crystal; space group; case; method; remark; result; observed
TiNbO₄; Cmmm; -; LDA (VWN); -; DOS near E_F (about ±0.2 eV) 0.572 states/eV per atom; -
NbWO₄; Cmmm; +1.2% isotropic strain within the (001) plane; DFT-PBE; -; cell volume per atom 12 Å³ per atom; -
MoReSe₄; P6̄m2; -; rev-vdW-DF2; -; cell volume per atom 20 Å³ per atom; -
Mg₅Ge₃O₈; Cm; at 1 GPa; HSE06@PBE; -; theoretical E_g 1.9 eV; -
Mg₂SSe; P4̄m2; under uniaxial strain of +0.8% in the [001] direction; PBE+D3(BJ); -; cell volume per atom 24 Å³ per atom; -
V₃B₄; Immm; +2% isotropic strain within the (010) plane; DFT-PBEsol; -; theoretical E_g 0.0 eV; -
Co2Ni2Cu; R-3m; -; DFT-PBEsol; -; cell volume per atom 11 Å³ per atom; -
Y₂CoNiO₆; P4mm; at the lattice parameters of Bi₂CoNiO₆; DFT-PBEsol; -; "DOS near E_F (about ±0.2 eV) 0.408 states/eV per atom; spin polarization ratio near the Fermi energy -45.11 %; largest single-site spin moment (m_max) 0.700 μB"; -
SrCaO2; P-6m2; -1% uniaxial strain along [1-100]; DFT-PBEsol; doubtful; electron effective mass m* 0.73 m_0; -
MnCr₂S₄; C2/m; under uniaxial strain of +2.4% in the [010] direction; revTPSS; -; net magnetization 0.1 Bohr magnetons per atom; unstrained MnCr2S4 (Fd-3m): saturation moment per atom 0.1757 μB (single crystal, 1.8 K, SQUID magnetometry)
In₂Ga₈As₅Sb₅; Cm; +2% isotropic strain within the (001) plane; DFT-PBEsol; -; theoretical E_g 0.0 eV; -
HfTiO₄; C2/m; +3% isotropic strain within the (001) plane; B3LYP+D3(BJ)-ATM; -; theoretical E_g 5.1 eV; HfTiO4 (orthorhombic, Pbcn): optical gap 3.42 eV (nanostructure, nanocrystalline sputtered film, allowed indirect transition, optical transmission)
Cd₄SSe₃; Pm; -; PBE0@PBE; -; theoretical lowest direct band-gap energy E_dir 2.264 eV; -
ZrTiGe₂; Pmmn; -; SCAN; -; DOS near E_F (about ±0.2 eV) 0.375 states/eV per atom; -
α-TiNBr; Pmmn; -0.75% isotropic strain within the (001) plane; LDA+U; doubtful; directional harmonic mean hole mass ⟨1/m_h*⟩⁻¹ 0.398 m_0; -
GaAlAs₂; C222; -1.5% isotropic strain within the (010) plane; PET-OMAD-S (machine-learned potential); -; "strain energy E_s 3.233 meV atom⁻¹; average of the two in-plane principal stresses (tension taken as positive) -1.534 GPa"; -